Calculations on ε-silver vanadium oxide with DFT-PBE yield a smallest first-neighbour distance of silver of 2.310 Å and a maximum first-shell bond length around silver of 2.423 Å. Calculations on a sheet of NbWS4 with DFT-r2SCAN (remark: doubtful: it includes the strain energy of another functional's geometry) yield a formation energy from the elements of -1.06 eV atom⁻¹. With DFT-PBEsol, we obtain for cubic calcium titanate a CBM effective mass of 0.53 m_0. With PBE+D3(BJ), we obtain for ZrPtSe4 [P2/c] (biaxial ε_∥ = -0.5%, (100) plane) a strain energy of 0.380 meV atom⁻¹ and a ⟨σ_∥⟩ (tension positive) of -0.541 GPa. With DFT-r2SCAN, we obtain for an isolated sheet of GeSb2Te4 (GST124) (remark: doubtful) an E_vac − E_VBM of 5.16 eV. Calculations on Fe2CoPt5 [P4/mmm] (same cell size and shape as Fe2CoNi5) with r2SCAN+rVV10 yield a theoretical bandgap energy of 0.00 eV. With DFT-PBEsol, we obtain for ScIn3N4 [P3m1] (+0.8% biaxial strain in the (0001) plane) a theoretical bandgap energy of 0.57 eV. Calculations on ordered PbHf0.5Ti0.5O3 [P4mm] with DFT-PBEsol yield a hole effective mass m_h* harmonically averaged over directions of 0.524 m_0, a G_H of 49.44 GPa, a polycrystalline Young's modulus (Hill) of 130.9 GPa, a C11 of 260.0 GPa and a C12 of 87.05 GPa. Calculations on ordered HgS0.5Se0.5 [P-4m2] (uniaxial strain ε = +1% along [001]) with DFT-r2SCAN yield a strain energy of 0.182 meV atom⁻¹ and a uniaxial normal stress (compression negative) of 0.220 GPa. With DFT-PBE, we obtain for HfSiGe2 [Pm] a theoretical bandgap energy of 0.00 eV. With DFT-r2SCAN, we obtain for YLuTa2O8 [P2] (biaxial ε_∥ = +1.2%, (010) plane) a CBM effective mass of 1.90 m_0. Calculations on VReS2Te2 [P-6m2] (same cell size and shape as MoReS2Te2) with r2SCAN+D3(BJ) yield a density of states within about 0.2 eV of the Fermi energy of 0.346 states/eV per atom, a spin polarisation in the vicinity of the Fermi level of -17.12 % and a maximum local spin moment of 1.041 μB. With DFT-r2SCAN, we obtain for TiMoN [C2/c] a density of states within about 0.4 eV of the Fermi energy of 0.541 states/eV per atom. With PET-OMat-S (machine-learned potential), we obtain for Ag3CuSn4 [P-3m1] a C11 of 65.39 GPa, a C12 of 65.34 GPa, a C13 of 41.73 GPa, a C33 of 84.67 GPa and a C44 of 22.51 GPa. With DFT-PBE, we obtain for PtNi3SiGe3 [Pm] a formation energy from the elements of -0.39 eV atom⁻¹. With DFT-PBE, we obtain for BaCaZr2O6 [P4/mmm] a crystallographic density D_x of 5.159 g/cm3, an avg. NN distance r_NN of 2.250 Å, a lattice parameter a of 4.187 Å, a lattice constant c of 8.370 Å and an average Zr-site bond length (6 nearest neighbors) of 2.093 Å. Calculations on Sc2Mn2N3Cl3 [P-6m2] with revPBE yield a net magnetic moment μ of 0.69 μB per atom. With r2SCANh, we obtain for La2ScAlO6 [P4/mmm] a theoretical smallest direct gap of 4.215 eV. Calculations on WReSe2Te2 [P-6m2] with DFT (LDA) yield a density of states within about 0.2 eV of the Fermi energy of 0.472 states/eV per atom. With DFT-PBE, we obtain for wurtzite BeO [P63mc] a formation energy from the elements of -2.76 eV atom⁻¹. In the lab, it shows a formation enthalpy of -609.4 kJ/mol, or -3.158 eV/atom (298 K). With DFT-PBEsol, we obtain for WTa5Cr2N8 [C2/m] a formation energy from the elements of -0.90 eV atom⁻¹. Calculations on CuCd4As3 [P-6m2] with SCAN (remark: doubtful: it includes the strain energy of another functional's geometry) yield a formation energy from the elements of 0.11 eV atom⁻¹. With DFT-r2SCAN, we obtain for Pt3Al [Pm-3m] (biaxial ε_∥ = -0.8%, (001) plane) a crystallographic density D_x of 17.39 g/cm3, an avg. NN distance r_NN of 2.729 Å, a smallest first-neighbour distance of aluminum of 2.729 Å, a maximum first-shell bond length around aluminum of 2.752 Å and a lattice strain Δd/d_0 of the (001) planes of 0.850 %. When unstrained Pt3Al (phase not stated) is measured, the density is 17.453 g/cm³ (X-ray). With DFT-PBEsol, we obtain for InGaO3 [R-3] (biaxial ε_∥ = +0.8%, (0001) plane) a lattice strain Δd/d_0 of the (0001) planes of -0.687 %. Calculations on an isolated sheet of GeBrI (+1% in-plane biaxial strain) with DFT-PBEsol yield an avg. NN distance r_NN of 2.868 Å, a z_max − z_min of the atomic positions of 3.276 Å, a smallest first-neighbour distance of iodine of 2.975 Å and a maximum first-shell bond length around iodine of 2.975 Å. With DFT-PBE, we obtain for Mo2Ta2S7Se [P3m1] (remark: doubtful: it includes the strain energy of another functional's geometry) a formation energy from the elements of -0.94 eV atom⁻¹. With DFT-PBEsol, we obtain for post-perovskite calcium iridate (+1.6% biaxial strain in (001), no Poisson relaxation) a net magnetic moment μ of 0.11 μB per atom. Experiment gives unstrained CaIrO3 (Cmcm) a saturation moment per atom of 0.008 μB (polycrystal, 5 K, SQUID magnetometry). Calculations on KNO2 (potassium nitrite) [Cm] with DFT-PBEsol yield a lattice parameter a of 7.438 Å, a b lattice parameter of 5.793 Å, a lattice constant c of 4.071 Å, a crystallographic density D_x of 1.918 g/cm3, an avg. NN distance r_NN of 1.644 Å and an interaxial angle β in the conventional cell of 122.8 °. Measurements on KNO2 (Cm) find a density of 1.915 g/cm³ (monoclinic). With rev-vdW-DF2, we obtain for GaBNAs [P3m1] (at a pressure of 0.5 GPa) a density of states within about 0.2 eV of the Fermi energy of 0.216 states/eV per atom. With MACE-MPA-0 (machine-learned potential), we obtain for YAg3C [Pm-3m] a min. optical phonon freq. at Γ (imag. as negative) of -97.04 cm⁻¹. With DFT-PBEsol, we obtain for Y2ZrO5 [C2/c] (+2.25% biaxial strain in the (001) plane, other dimensions held) a theoretical bandgap energy of 4.15 eV. Calculations on Si2N2O (disilicon dinitride oxide) [Cmc21] (biaxial ε_∥ = -3%, (001) plane) with DFT-PBE yield a strain energy of 17.49 meV atom⁻¹ and a ⟨σ_∥⟩ (tension positive) of -7.796 GPa.